DFT results

r2SCAN meta-GGA run on cubic Ti6Al2N in Fm-3m finished: a-axis length = 8.161 Å, mass density = 4.340 g/cm^3, mean NN distance = 2.264 Å
HSE06+D3 run on hexagonal BI3 in P63/m, at 8 GPa finished: a-axis length = 6.335 Å, cell parameter along the c axis = 6.231 Å, mass density = 6.004 g/cm^3, mean NN distance = 2.080 Å, shortest center-to-vertex distance in the B coordination polyhedron = 2.080 Å, first-shell B bond distance (max.) = 2.080 Å; vs experimental value: BI3 (P63/m) at ambient pressure: density = 3.96 g/cm³ (298 K); BI3 (hexagonal, P63/m) at ambient pressure: a = 7, c = 7.46 Å (powder, Debye-Scherrer X-ray diffraction)
r2SCAN meta-GGA run on orthorhombic TaNb5As2P4 in Imm2, -2% biaxial strain in the (001) plane finished: a-axis length = 3.305 Å, unit cell dimension b = 3.308 Å, cell parameter along the c axis = 35.39 Å, mass density = 7.888 g/cm^3, mean NN distance = 2.534 Å, shortest center-to-vertex distance in the Nb coordination polyhedron = 2.524 Å
r2SCAN meta-GGA run on cubic Mn3Co in Pm-3m (remark: doubtful) finished: a-axis length = 3.449 Å, mass density = 9.052 g/cm^3, mean NN distance = 2.439 Å
r2SCAN+rVV10 run on ScSnSbTe4 in R3m, +2% uniaxial strain along [0001] finished: a-axis length = 4.254 Å, cell parameter along the c axis = 42.56 Å, mass density = 5.944 g/cm^3, mean NN distance = 2.981 Å, shortest center-to-vertex distance in the Sc coordination polyhedron = 2.881 Å, first-shell Sc bond distance (max.) = 3.047 Å
DFT (PBEsol) run on monoclinic In2SnGeTe4 in P2/m finished: a-axis length = 7.482 Å, unit cell dimension b = 4.354 Å, cell parameter along the c axis = 7.497 Å, mass density = 6.707 g/cm^3, mean NN distance = 3.022 Å, lattice angle β of the conventional cell = 109.2 degrees
r2SCAN meta-GGA run on cubic Ti3Sb in Pm-3m finished: a-axis length = 4.141 Å, mass density = 6.206 g/cm^3, mean NN distance = 2.928 Å
r2SCAN meta-GGA run on TaPt in Pmma, +2% uniaxial strain along [001] finished: a-axis length = 4.614 Å, unit cell dimension b = 2.778 Å, cell parameter along the c axis = 5.100 Å, mass density = 19.11 g/cm^3, mean NN distance = 2.778 Å, shortest center-to-vertex distance in the Ta coordination polyhedron = 2.778 Å
r2SCAN meta-GGA run on TaNbMo8 in Cmmm finished: a-axis length = 4.491 Å, unit cell dimension b = 15.94 Å, cell parameter along the c axis = 4.492 Å, mass density = 10.76 g/cm^3, mean NN distance = 2.730 Å, shortest center-to-vertex distance in the Nb coordination polyhedron = 2.786 Å
DFT (PBEsol) run on B2NP in P-4m2, +1.6% biaxial strain in the (001) plane finished: a-axis length = 2.932 Å, cell parameter along the c axis = 4.103 Å, mass density = 3.135 g/cm^3, mean NN distance = 1.744 Å, shortest center-to-vertex distance in the N coordination polyhedron = 1.694 Å, first-shell N bond distance (max.) = 1.694 Å
r2SCAN+rVV10 run on RhBr3 in C2/m finished: a-axis length = 6.297 Å, unit cell dimension b = 10.91 Å, cell parameter along the c axis = 6.337 Å, mass density = 5.502 g/cm^3, mean NN distance = 2.484 Å, lattice angle β of the conventional cell = 108.2 degrees; vs experimental value: a = 6.27, b = 10.85, c = 6.35 Å (cell quoted from ICSD 28245, on the paper's own axes), density = 5.56 g/cm³ (monoclinic)
HSE06+D3 run on hexagonal BBr3 in P63/m, at 3 GPa finished: a-axis length = 6.119 Å, cell parameter along the c axis = 6.346 Å, mass density = 4.043 g/cm^3, mean NN distance = 1.883 Å, shortest center-to-vertex distance in the B coordination polyhedron = 1.883 Å, first-shell B bond distance (max.) = 1.883 Å; vs experimental value: BBr3 (P63/m) at ambient pressure: a = 6.43, c = 6.847 Å (diffraction); BBr3 (hexagonal, P63/m) at ambient pressure: density = 3.41 g/cm³ (calculated from crystal structure)
r2SCAN meta-GGA run on orthorhombic GaBAsSb in Pmm2, at 6 GPa finished: a-axis length = 3.715 Å, unit cell dimension b = 3.771 Å, cell parameter along the c axis = 5.494 Å, mass density = 5.982 g/cm^3, mean NN distance = 2.240 Å, shortest center-to-vertex distance in the Sb coordination polyhedron = 2.265 Å
r2SCAN meta-GGA run on Na5Sn2 in R-3m finished: a-axis length = 5.413 Å, cell parameter along the c axis = 22.24 Å, mass density = 3.111 g/cm^3, mean NN distance = 3.121 Å
r2SCAN meta-GGA run on Mg4Pt2GaGe in P-6m2 finished: a-axis length = 4.369 Å, cell parameter along the c axis = 8.540 Å, mass density = 7.407 g/cm^3, mean NN distance = 2.666 Å
r2SCAN meta-GGA run on L12 Fe3Ge finished: a-axis length = 3.666 Å, mass density = 8.095 g/cm^3, mean NN distance = 2.592 Å, shortest center-to-vertex distance in the Fe coordination polyhedron = 2.592 Å, first-shell Fe bond distance (max.) = 2.592 Å; vs experimental value: a = 3.66 Å (cubic L1_2 (ε1))
r2SCAN meta-GGA run on HgGa2S2Se2 in C2 finished: a-axis length = 7.962 Å, unit cell dimension b = 10.53 Å, cell parameter along the c axis = 5.654 Å, mass density = 5.444 g/cm^3, mean NN distance = 2.369 Å, lattice angle β of the conventional cell = 133.7 degrees
r2SCAN+D3(BJ) run on GaAlTeS in P3m1, -2.4% biaxial strain in the (0001) plane finished: a-axis length = 3.744 Å, cell parameter along the c axis = 8.281 Å, mass density = 4.236 g/cm^3, mean NN distance = 2.438 Å, shortest center-to-vertex distance in the S coordination polyhedron = 2.355 Å, first-shell S bond distance (max.) = 2.355 Å
HSE06 hybrid DFT run on orthorhombic Be2Cd2SeTe3 in Amm2 finished: a-axis length = 4.147 Å, unit cell dimension b = 8.374 Å, cell parameter along the c axis = 12.35 Å, mass density = 5.455 g/cm^3, mean NN distance = 2.488 Å, mean Be–neighbor distance (4 nearest neighbors) = 2.447 Å
r2SCAN meta-GGA run on BaLaZn2Si2 in P-3m1, -2% biaxial strain in the (0001) plane finished: a-axis length = 4.186 Å, cell parameter along the c axis = 9.455 Å, mass density = 5.361 g/cm^3, mean NN distance = 2.738 Å, shortest center-to-vertex distance in the La coordination polyhedron = 3.238 Å, first-shell La bond distance (max.) = 3.242 Å
r2SCAN meta-GGA run on zinc-blende GaN in F-43m finished: a-axis length = 4.507 Å, mass density = 6.074 g/cm^3, mean NN distance = 1.952 Å, mean N–neighbor distance (4 nearest neighbors) = 1.952 Å; vs experimental value: a = 4.52 Å (cubic, 300 K), density = 6.095 g/cm³ (zincblende)
r2SCAN meta-GGA run on monoclinic ZrWMoN2 in Cc finished: a-axis length = 8.883 Å, unit cell dimension b = 5.251 Å, cell parameter along the c axis = 5.994 Å, mass density = 10.84 g/cm^3, mean NN distance = 2.097 Å, lattice angle β of the conventional cell = 119.0 degrees
r2SCAN meta-GGA run on tetragonal Ca4PbTe5 in I4/mmm, at 2 GPa finished: a-axis length = 4.471 Å, cell parameter along the c axis = 31.63 Å, mass density = 5.282 g/cm^3, mean NN distance = 3.144 Å, shortest center-to-vertex distance in the Te coordination polyhedron = 3.133 Å, first-shell Te bond distance (max.) = 3.211 Å
r2SCAN meta-GGA run on rhombohedral CsScS2 in R-3m finished: a-axis length = 3.884 Å, cell parameter along the c axis = 23.91 Å, mass density = 3.859 g/cm^3, mean NN distance = 2.834 Å
r2SCAN+rVV10 run on orthorhombic BN in Fmm2, at 0.5 GPa finished: a-axis length = 2.503 Å, unit cell dimension b = 6.457 Å, cell parameter along the c axis = 4.327 Å, mass density = 2.357 g/cm^3, mean NN distance = 1.443 Å, shortest center-to-vertex distance in the N coordination polyhedron = 1.443 Å; vs experimental value: BN (phase not stated) at ambient pressure: density = 2.27 g/cm³ (theoretical full density, non-cubic form)
r2SCAN meta-GGA run on Mg2Sc2Au2AgZn in P-4m2 finished: a-axis length = 4.679 Å, cell parameter along the c axis = 6.652 Å, mass density = 8.048 g/cm^3, mean NN distance = 2.862 Å
r2SCAN meta-GGA run on trigonal MgCdSSe in P3m1, -1.5% biaxial strain in the (0001) plane finished: a-axis length = 4.110 Å, cell parameter along the c axis = 6.905 Å, mass density = 4.072 g/cm^3, mean NN distance = 2.517 Å, shortest center-to-vertex distance in the Se coordination polyhedron = 2.573 Å, first-shell Se bond distance (max.) = 2.609 Å
r2SCAN meta-GGA run on rhombohedral Ti2W3 in R-3m finished: a-axis length = 4.485 Å, cell parameter along the c axis = 13.72 Å, mass density = 13.49 g/cm^3, mean NN distance = 2.702 Å, shortest center-to-vertex distance in the W coordination polyhedron = 2.656 Å, first-shell W bond distance (max.) = 2.790 Å
r2SCAN meta-GGA run on D019 WIr3 in P63/mmc finished: a-axis length = 5.510 Å, cell parameter along the c axis = 4.395 Å, mass density = 21.86 g/cm^3, mean NN distance = 2.712 Å; vs experimental value: a = 5.499, c = 4.394 Å (powder, time-of-flight neutron diffraction)
r2SCAN meta-GGA run on tetragonal RuNiCuAl2 in I4mm, -1.2% uniaxial strain along [110] finished: a-axis length = 2.942 Å, cell parameter along the c axis = 14.25 Å, mass density = 7.468 g/cm^3, mean NN distance = 2.496 Å, shortest center-to-vertex distance in the Ni coordination polyhedron = 2.477 Å, first-shell Ni bond distance (max.) = 2.942 Å
r2SCAN meta-GGA run on rhombohedral RaSrS2 in R-3m finished: a-axis length = 4.465 Å, cell parameter along the c axis = 22.05 Å, mass density = 4.942 g/cm^3, mean NN distance = 3.123 Å, mean S–neighbor distance (6 nearest neighbors) = 3.169 Å
r2SCAN meta-GGA run on orthorhombic ScInZnSe3 in Cmcm finished: a-axis length = 3.939 Å, unit cell dimension b = 14.52 Å, cell parameter along the c axis = 10.43 Å, mass density = 5.146 g/cm^3, mean NN distance = 2.632 Å, shortest center-to-vertex distance in the Se coordination polyhedron = 2.416 Å